Simulation summary

When IrSnTe (P2₁/c, no. 14) (ε_biax = -4.5% in the (001) plane, all other strains zero) is calculated with PET-OMat-S (machine-learned potential) (remark: without LO-TO splitting), the maximum zone-center phonon frequency (no LO-TO splitting) is 247 cm-1.
We ran GGA-PBEsol on V₂TaCrNb₂C₆ (C2, no. 5) (remark: not the ground state) and found that its net magnetization is 0.10 μ_B/atom.
When 2H-MoTe₂ (P6₃/mmc, no. 194) (+2% strain applied along the [11-20] axis) is calculated with r2SCAN+rVV10, the E_strain is 3.420 meV/atom and the uniaxial normal stress (compression negative) is 2.150 GPa.
When Nb₃Al₅As (C2, no. 5) is calculated with r2SCAN+SOC, the density of states within about 0.2 eV of the Fermi energy is 0.310 states/eV per atom.
We ran r²SCAN on In4Ga2As3Sb3 (P3m1) (+1% uniaxial strain along [1-100], other dimensions held) and found that its average nearest-neighbor distance ⟨d_NN⟩ is 2.647 Å, its smallest first-neighbour distance of arsenic is 2.473 Å and its largest As–ligand distance in the first coordination shell is 2.689 Å.
We ran r2SCAN+rVV10 on Mo₂SSe₂Te (P3m1, no. 156) and found that its formation energy per atom is -0.48 eV/atom.
When Na2PtIBr5 (P1) is calculated with rVV10, the polycrystalline shear modulus in the Voigt-Reuss-Hill approximation is 8.53 GPa, the VRH Young's modulus is 22.28 GPa, the highest zone-center phonon frequency of the computed cell is 208.3 cm-1, the energy of mixing ΔE_mix (reference states: Na₂PtI₆ and Na₂PtBr₆, both in space group R-3) is 1.336 meV/atom and the Poisson's ratio (Voigt–Reuss–Hill average) is 0.306.
We ran r²SCAN on 3R-AgGaO₂ and found that its cell volume per atom is 12.0 Å3/atom. In experiments on AgGaO2 (Pna21), the volume is 13.59 Å³/atom (293 K, diffraction).
When GaBiS4 (Cmmm) is calculated with HISS (remark: doubtful: it relaxed to a cell whose proportions differ from the given one's by over 8%; without LO-TO splitting), the maximum zone-center phonon frequency (no LO-TO splitting) is 393 cm-1.
When rock-salt HfN (Fm-3m) (-2.4% uniaxial strain along [111]) is calculated with LDA (VWN), the density of states within about 0.2 eV of the Fermi energy is 0.296 states/eV per atom and the mean magnitude of the group velocity on the Fermi surface is 10.91 10⁵ m/s.
We ran r²SCAN on GeSbAs₂ (Cm, no. 8) (remark: without LO-TO splitting) and found that its maximum zone-center phonon frequency (no LO-TO splitting) is 220 cm-1.
We ran LDA on LuAlSn (P-6m2, no. 187) and found that its density of states within about 0.2 eV of the Fermi energy is 0.563 states/eV per atom.